formula  symmetry  case  method  remark  result  measured
InNY3  Pm-3m  -  r²SCAN  -  heat of formation -1.18 eV per atom  -
Ge14Mg13PSb27Zn  P1  -  HSEsol  -  heat of formation -0.11 eV per atom  -
CuH2O4V  C2/c  -  r2SCAN+rVV10  -  atomic volume 9.1 Å³/atom  -
Pd4Se  P-421c  -  r²SCAN  -  magnetization M 0.00 μB per atom  -
MgGa2GeN4  I-42m  -  HSE  -  HSE06 Fermi surface complexity factor for electrons 1; HSE06 conduction-band effective mass in the light-mass direction 0.22 m0; HSE06 electron effective mass along the heaviest direction 0.23 m0; smallest HSE06-calculated vertical energy difference between the electron band and the next band near the CB edge 1 eV; assured electron complexity factor (HSE06) 1; assured m*_DOS,e (HSE06) 0.22 m0  -
Ba3O14  Amm2  -  r2SCAN+rVV10  -  Wulff area fraction of the main facet family 58 %; elongation of the Wulff shape 1.01  -
Ga3Ir2MnRh2  F-43m  -  r²SCAN  -  theoretical electronic band gap 0.00 eV  -
SiSe2  P42/nmc  -  HSE06+D3  -  heat of formation -0.46 eV per atom  SiSe2 (Ibam): formation enthalpy = -180 kJ/mol (298 K, thermochemical tables)
BiNa2RbTe3  P213  H interstitial  the study of a defect (r2SCAN+rVV10, against HSE06's band edges)  -  defect formation energy for a midgap Fermi level, minimized over the allowed atomic chemical potentials 1.60 eV; formation energy of H_i⁺ at the VBM 0.49 eV  -
Bi3Fe5O12 garnet  -  -  r²SCAN  -  atomic volume 12.5 Å³/atom  -
Ni2V2O7  P21/c  -  r2SCAN+U  the magnetic order is undecided  magnetization M 0.00 μB per atom  -
PbIn16Se7S16  C2  (10-1) surface  r²SCAN  -  ionization potential 5.65 eV  -